With HSE06, we obtain for ScSO (Cmce) a calculated band gap of 1.59 eV.
With LDA, we obtain for Rh₂In₃ (P3̄m1) a density of states within about 0.2 eV of the Fermi energy of 0.653 states/eV per atom.
Calculations on CaBeSe₂ (Cm) with r2SCAN yield a density of 3.697 g/cm³, a mean nearest-neighbour (NN) spacing of 2.336 angstrom, a cell parameter a of 14.47 angstrom, a lattice parameter b of 3.893 angstrom, a c-axis length of 6.760 angstrom and a conventional unit-cell parameter β of 102.2 deg.
With AM05, we obtain for RhPt2Al2 (P-3m1) a calculated band gap of 0.00 eV.
Calculations on CrF₆ (R3̄) (P = 4 GPa) with r²SCAN+rVV10 yield a lowest Γ-point phonon frequency excluding acoustic modes (imaginary reported as negative) of 143.9 cm⁻¹.
Calculations on Al2SnTe (I-42d) with LDA yield a calculated band gap of 0.94 eV.
With r²SCAN+D3(BJ), we obtain for Rh₂PdSn (I4/mmm) a volume of 15.2 Å³/atom.
Calculations on CsScCdF₆ (P312) with GAM yield a calculated lowest direct band-gap energy E_dir of 5.415 eV.
Calculations on NiAlGe (F4̄3m) (P = 16 GPa) with AM05 (remark: without LO-TO splitting) yield a highest optical phonon frequency at Γ of 357 cm⁻¹.
With TASK, we obtain for Au2CaSiSe2Te2 (C2) an average electron effective mass of 0.33 m_0.
Calculations on delta-GaSe (uniaxial strain ∥ [11̄00]: -2%) with rVV10 yield a calculated lowest direct band-gap energy E_dir of 0.491 eV. Measurements on GaSe (P63mc) find a band gap of 3.5 eV (film, 1 layer, 77 K, scanning tunnelling spectroscopy).
With r2SCAN, we obtain for AgPO₃ (C2/m) a hole conductivity effective mass (directional harmonic mean) of 1.143 m_0.